- cubic Li2WO4 (lithium tungstate) in Fd-3m: GW (G₀W₀@r²SCAN) computed band gap E_g 7.62 eV [expt.: Li2WO4 (R-3): optical gap = 4.1 eV (direct-transition Tauc fit, Kubelka-Munk Tauc plot)]
- RhOF in P21/c, start: r²SCAN: GW (G₀W₀@r²SCAN) computed band gap E_g 1.42 eV
- cubic Sr2TiGeO6 in Fm-3m: evGW0 computed band gap E_g 5.34 eV
- tetragonal La2PtGe in P4/mmm: DFT (r2SCAN) computed band gap E_g 0.00 eV
- rhombohedral ordered Cd0.2Zn0.8Cl2 in R-3m: G0W0 with spin-orbit coupling computed band gap E_g 6.31 eV
- monoclinic ordered Ga0.9375Al0.0625O2H in Pm: hybrid DFT (HSE06) computed band gap E_g 5.56 eV
- Li2OsO5 in R32: hybrid DFT (HSE06) computed band gap E_g 3.24 eV
- tetragonal CsRu4As3 in P4/mmm: hybrid DFT (HSE06) computed band gap E_g 0.00 eV
- monoclinic Ta2SiO7 in C2: hybrid DFT (HSE06) computed band gap E_g 4.59 eV
- KTlSiF6 in F-43m: hybrid DFT (HSE06) computed band gap E_g 7.07 eV
- hexagonal Li3Mg2SbTe2 in P63mc: hybrid DFT (HSE06) computed band gap E_g 2.49 eV
- monoclinic PdSnF8 in C2/m: hybrid DFT (HSE06) computed band gap E_g 2.67 eV
- tetragonal TlBi2O4Cl in P4/mmm: hybrid DFT (HSE06) computed band gap E_g 2.32 eV
- half-Heusler TiPtSb: hybrid DFT (HSE06) computed band gap E_g 0.00 eV
- orthorhombic FeSnSb in Fmmm: DFT (r2SCAN) computed band gap E_g 0.00 eV
- monoclinic Ca3Zr2Ta2N8 in C2/m: hybrid DFT (HSE06) computed band gap E_g 1.93 eV
- delafossite CuGaO2 in R-3m: hybrid DFT (HSE06) computed band gap E_g 2.45 eV [expt.: band gap = 2.55 eV (powder, optical absorption)]
- chalcopyrite cadmium silicon arsenide: hybrid DFT (HSE06) computed band gap E_g 1.43 eV [expt.: band gap = 1.55 eV (chalcopyrite, at Γ)]
- TaVO5 in C2/c: r²SCAN+rVV10 computed band gap E_g 2.69 eV
- tetragonal LiSiBO4 in I-4: hybrid DFT (HSE06) computed band gap E_g 8.59 eV
- cubic RaBa3O4 in I-43m: hybrid DFT (HSE06) computed band gap E_g 3.24 eV
- Rb3GdV2O8 in P-3m1: DFT (r2SCAN) computed band gap E_g 3.78 eV
- Pb2Ti7SnO20 in P2/c: r²SCAN+rVV10 computed band gap E_g 1.79 eV
- rhombohedral Ca3Be2As2S2 in R-3m: hybrid DFT (HSE06) computed band gap E_g 1.51 eV
- hexagonal ThSnBr6 in P-6: r²SCAN+rVV10 computed band gap E_g 2.76 eV
- cubic ScTcRuSb in F-43m: DFT (r2SCAN) computed band gap E_g 0.00 eV
- orthorhombic NaYSiSe4 in Ama2: DFT (r2SCAN) computed band gap E_g 2.29 eV
- orthorhombic RbSnBrCl2 in Pnma: hybrid DFT (HSE06) computed band gap E_g 3.73 eV
- cubic NdRhSi in P213: DFT (r2SCAN) (remark: 4f levels left out) computed band gap E_g 0.00 eV
- Ga3AlO6 in R3: hybrid DFT (HSE06) computed band gap E_g 5.27 eV [expt.: Al0.5Ga1.5O3 (alloy, monoclinic beta, C2/m): band gap = 5.15 eV (film, XPS energy loss onset)]
- trigonal Ba3Ti2SnO9 in P-3m1: r²SCAN+rVV10 computed band gap E_g 2.92 eV
- monoclinic ordered CuGa0.5Al0.5O2 in C2/m: hybrid DFT (HSE06) computed band gap E_g 2.94 eV [expt.: CuGa0.5Al0.5O2 (alloy, R-3m): band gap = 2.84 eV (optical absorption)]